BaPt4Ge4 in #87
functional: r2SCAN meta-GGA
volume: 20 Å³ per atom

CdBr2 in P63mc
functional: r²SCAN+rVV10
volume: 29 Å³ per atom

LaY3Co8 in #160
functional: r2SCAN meta-GGA
volume: 16 Å³ per atom

CaMg6In2 in #123
functional: r2SCAN meta-GGA
volume: 25 Å³ per atom

Fe3CoRh12 in #123
functional: r2SCAN meta-GGA
volume: 13 Å³ per atom

Sc4RuGa3 in #123
functional: r2SCAN meta-GGA
volume: 18 Å³ per atom

Ca2Ni4InGe3 in #115
functional: r2SCAN meta-GGA
volume: 17 Å³ per atom

Ag5In2Sn2 in #2
functional: r2SCAN meta-GGA
volume: 21 Å³ per atom

CoPtGeAs in #156
functional: r2SCAN meta-GGA
volume: 15 Å³ per atom

La5Pt3Cu2Al15 in #107
functional: r2SCAN meta-GGA
volume: 20 Å³ per atom

Co3P2 in #115
functional: r2SCAN meta-GGA
volume: 11 Å³ per atom

ZnV2O4 in #1
functional: r²SCAN+U
volume: 11 Å³ per atom
lab value: ZnV2O4 (Fd-3m): volume = 10.62 Å³/atom (diffraction)